First-principles data

According to TM, orthorhombic CoPt intermetallic [No. 51] (remark: not the ground state) has an average DOS within approximately ±0.4 eV of the Fermi level of 0.995 states/eV per atom and a maximum spin magnetic moment on a single atom of 1.999 μ_B. When CoPt (CuAuI type, P4/mmm) is measured, the ordered moment is 1.6 μB (for Co, atomically ordered).
According to r2SCAN, half-Heusler lanthanum platinum bismuthide has a lattice parameter a of 6.939 Å, a density ρ of 10.80 g cm⁻³, a mean distance to the closest neighbouring atom of 3.005 Å and an average distance from Pt to its 8 nearest neighbors of 3.005 Å. When LaPtBi (F-43m) is measured, a = 6.867 Å.
At the PBEsol level, orthorhombic PtCuAl2 intermetallic [No. 67] shows a compression modulus of 167 GPa.
According to PBEsol, NiAs-type NiTe [P63/mmc] has an average DOS within approximately ±0.4 eV of the Fermi level of 0.622 states/eV per atom and a frequency of the highest optical mode at Γ in the computed cell of 215.9 1/cm.